[r2SCAN] rhombohedral moly disulfide, two-dimensional (2D) nanosheet, 5 layers (remark: doubtful): E_vac − E_VBM = 5.47 eV; vs lab value: MoS2 (2H monolayer, P63/mmc): ionisation energy = 6.02 eV (monolayer, UPS)
[PBEsol] PbGeSi (Cm, monoclinic): electronic density of states near the Fermi level (within about 0.4 eV) = 0.126 states/eV per atom